When C14H10N4O4 (P-1) is measured, the volume is 10.53 Å³/atom (298 K, diffraction). When triclinic C₁₄H₁₀N₄O₄ in P1̄ is calculated with HSE06+D3, the volume is 11 Å^3/atom.

When cubic K₃AlF₆ in Fm3̄m is calculated with r²SCAN, the volume is 16 Å^3/atom.

We ran MACE-MPA-0 (machine-learned potential) on orthorhombic RhSbTe in Pmn2₁ and found that its volume is 23 Å^3/atom.

In experiments on unstrained La2NiO4 (I4/mmm), the volume is 13.61 Å³/atom (diffraction). We ran GGA-PBEsol on HTT La₂NiO₄ (+1.5% uniaxial deformation along [001]) (remark: not the ground state; doubtful) and found that its volume is 13 Å^3/atom.

We ran MACE-MPA-0 (machine-learned potential) on FePdTi2 in P4/mmm and found that its volume is 14 Å^3/atom.

We ran r²SCAN on rhombohedral Rb₂KCu₃Bi₂ in R3̄m and found that its volume is 32 Å^3/atom.

When tetragonal CsRb₃Pd₂H₈ in P4̄ is calculated with HSE, the volume is 22 Å^3/atom.

Experimentally, unstrained MoNi3 (Pmmn) has a volume of 11.90 Å³/atom (diffraction). When gamma-MoNi₃ ((010) plane strained biaxially by -1.2%) is calculated with PET-OMat-S (machine-learned potential), the volume is 12 Å^3/atom.

When monoclinic Ba₄PtAu in C2/m is calculated with SOGGA, the volume is 44 Å^3/atom.

When orthorhombic ordered Sn₂.₅Si₁.₅Pb in Imm2 is calculated with GGA-PBEsol, the volume is 31 Å^3/atom.

In experiments on unstrained TiCr2 (P63/mmc), the volume is 14.05 Å³/atom (diffraction). We ran r²SCAN on C15 TiCr₂ (+1.2% uniaxial deformation along [111]) and found that its volume is 13 Å^3/atom.

Experimentally, unstrained Fe3Si (Fm-3m) has a volume of 11.24 Å³/atom (diffraction). When gupeiite (Fe₃Si) (-1.2% uniaxial deformation along [001]) is calculated with GGA-PBEsol, the volume is 11 Å^3/atom.

When trigonal Li₂AgF₃ in P3̄m1 is calculated with GGA-PBEsol, the volume is 10 Å^3/atom.

We ran EAM (force field) on tetragonal MgZrPd₂ in I4mm and found that its volume is 19 Å^3/atom.

When orthorhombic WRu₄Co₃ in Cmm2 (at a pressure of 1.5 GPa) is calculated with CHGNet 0.3.0 (machine-learned potential), the volume is 13 Å^3/atom.

We ran LDA on monoclinic ordered Hf₀.₅Zr₀.₅O₂ in Pm and found that its volume is 11 Å^3/atom.

When tetragonal Fe₅Co₂Pd in I4̄m2 ((001) plane strained biaxially by +0.5%) is calculated with SevenNet-0 (machine-learned potential) (remark: doubtful: it relaxed to a cell whose proportions differ from the given one's by over 8%), the volume is 12 Å^3/atom.

When tetragonal Hf₅Fe₄Au in P4/mmm is calculated with SG4, the volume is 16 Å^3/atom.

When rhombohedral GeSi₈C in R3m is calculated with r²SCAN, the volume is 18 Å^3/atom.

We ran MACE-MPA-0 (machine-learned potential) on ZnWN2 in P63mc (at 5 GPa) and found that its volume is 11 Å^3/atom.

We ran r²SCAN on trigonal Hf₂Ni₃Si₄ in P3̄m1 and found that its volume is 15 Å^3/atom.

We ran PET-MAD-S 1.6 (machine-learned potential) on monoclinic InAl₇As₇P in Cm and found that its volume is 23 Å^3/atom.

As measured, unstrained NbO2 (I41/a) has a volume of 11.69 Å³/atom (diffraction). We ran r²SCAN on alpha-NbO₂ ((001) plane strained biaxially by +0.5%) and found that its volume is 12 Å^3/atom.

When tetragonal LiCuSO₄ in I4̄ is calculated with vdW-DF, the volume is 13 Å^3/atom.

When unstrained FeGa3 (P42/mnm) is measured, the volume is 16.12 Å³/atom (diffraction). We ran r²SCAN on tetragonal FeGa₃ in P4₂/mnm (-1.5% uniaxial deformation along [100]) and found that its volume is 15 Å^3/atom.

When tetragonal Ta₂NbGe₂ in P4/mbm is calculated with HSE, the volume is 16 Å^3/atom.

We ran BLYP on hexagonal YZn₂Al in P6₃/mmc and found that its volume is 20 Å^3/atom.

When unstrained LaTaO4 (Pbca) is measured, the volume is 13.66 Å³/atom (diffraction). We ran GGA-PBEsol on orthorhombic LaTaO₄ in Pbca ((001) plane strained biaxially by -1.2%) and found that its volume is 14 Å^3/atom.

We ran MEAM (force field) on Cr3Si-type V₃Ni and found that its volume is 13 Å^3/atom.

We ran GGA-PBEsol on monoclinic GaHfZr₂N₄ in P2/m and found that its volume is 11 Å^3/atom.

Measurements on C5H6IN3O2 (P212121) at ambient pressure find a volume of 12.28 Å³/atom (173 K, diffraction). When C5H6IN3O2 in P212121 (at 2 GPa) is calculated with r²SCAN+D3(BJ), the volume is 11 Å^3/atom.

We ran LDA on rhombohedral Au₃NbSe₃Te in R3m and found that its volume is 26 Å^3/atom.